DFT results

Ag2C2N2TeSe in P3m1
functional: MACE-MPA-0 (machine-learned potential)
K_0: 24 GPa

YScSe in P4/nmm, -0.8% biaxial strain in the (001) plane
functional: OFR2
electronic density of states near the Fermi level (within about 0.2 eV): 0.797 states/eV per atom

Al2Mn2Si in P-3m1
functional: LDA
electronic density of states near the Fermi level (within about 0.2 eV): 0.729 states/eV per atom
spin polarization near the Fermi level: -0.87 %
maximum local spin moment: 1.615 μ_B

MnCo2Sn in Fm-3m
functional: r2SCAN
electronic density of states near the Fermi level (within about 0.2 eV): 0.434 states/eV per atom
average electron speed at the Fermi level: 4.860 10⁵ m/s
spin polarization near the Fermi level: 17.52 %
maximum local spin moment: 3.466 μ_B
M_orb for the most magnetic atomic species: 0.019 μ_B
observed: ordered moment = 3.6 μB (L2_1, for Mn)

Pt3Fe5 in C2/m
functional: AM05
net magnetization: 1.85 μB/atom

orthorhombic potassium niobium oxide, pressurized to 10 GPa
functional: HSE06
computed energy band gap: 3.22 eV

TiHfSi4 in F222, -2.4% biaxial strain parallel to (001)
functional: PBEsol
cell volume per atom: 14.2 A^3/atom

BiInCs2I6 in R3, sheared by +0.75% between the [1-100] and [0001] axes
functional: HSE06
remark: doubtful: the result may have an error that comes from the set-up or the analysis
average electron effective mass: 0.14 m_0

Ga5IrHf in P4/mmm
functional: PET-MAD-S 1.6 (machine-learned potential)
formation energy per atom: -0.44 eV per atom

ZrLi2Br6 in P-31m
functional: rev-vdW-DF2
calculated density: 4.049 g/cm^3
mean nearest-neighbour distance: 2.660 angstrom
unit-cell parameter a: 6.660 angstrom
lattice constant c: 6.240 angstrom
mean distance d_avg of the 6 nearest atoms from the Zr site: 2.643 angstrom

NbTaAs2 in Imm2
functional: HSE06
computed energy band gap: 0.00 eV

dinickel germanide in P-62m, +1% biaxial strain parallel to (0001)
functional: SG4
computed energy band gap: 0.00 eV

tetragonal Mo2B in I4/mcm, -3% biaxial strain in the (100) plane
functional: PBEsol
cell volume per atom: 11.6 A^3/atom
observed: unstrained Mo2B (I4/mcm): volume = 12.15 Å³/atom (diffraction)

V2NbTiN4 in P4/mmm, +2% biaxial strain parallel to (110)
functional: PET-MAD-S 1.6 (machine-learned potential)
cell volume per atom: 9.8 A^3/atom

SnCuHf in P63/mmc
functional: r²SCAN-L
computed energy band gap: 0.00 eV

Ni12MgSi3 in P4/mmm
functional: r2SCAN
cell volume per atom: 10.7 A^3/atom

hexagonal yttrium disilicide, +1% strain applied along the [0001] axis
functional: HSE06
cell volume per atom: 18.9 A^3/atom
observed: unstrained YSi2 (P6/mmm): volume = 17.71 Å³/atom (diffraction)

NiLa3O in Pm-3m
functional: MACE-MPA-0 (machine-learned potential)
G_VRH: 27.16 GPa
Young's modulus (Voigt–Reuss–Hill average): 72.11 GPa
elastic stiffness coefficient c11: 112.8 GPa
elastic stiffness coefficient c12: 47.92 GPa
elastic stiffness coefficient c44: 24.12 GPa
Voigt-Reuss-Hill Poisson ratio ν_VRH: 0.327

AlIn3P3As in P3m1, -2.25% biaxial strain parallel to (0001)
functional: HSE06
computed energy band gap: 1.34 eV

Ga2Ru3Mo3 in R3m, +2% biaxial strain parallel to (0001)
functional: PET-MAD-S 1.6 (machine-learned potential)
E_strained − E_unstrained: 13.82 meV atom⁻¹
average of the two in-plane principal stresses (tension taken as positive): 7.624 GPa

R-Nb2O5 in C2/m, +2.4% uniaxial strain along [001], other dimensions held
functional: HSE06
mean nearest-neighbour distance: 1.839 angstrom
shortest Nb–neighbor distance in the first coordination shell: 1.749 angstrom
longest Nb–X distance (X = first-shell neighbor): 2.313 angstrom

scandium trifluoride in P63/mmc, cell parameters taken from YF3
functional: HSE06
mean nearest-neighbour distance: 2.188 angstrom
mean distance d_avg of the 11 nearest atoms from the Sc site: 2.440 angstrom

C7H3ClN2O2 in P-1
functional: r²SCAN+rVV10
cell volume per atom: 11.9 A^3/atom
observed: volume = 12.91 Å³/atom (294 K, diffraction)

CuPdZr2 in P4/mmm, ε = +2% along [110], all other strain components zero
functional: LDA
electronic density of states near the Fermi level (within about 0.2 eV): 1.124 states/eV per atom
average electron speed at the Fermi level: 3.212 10⁵ m/s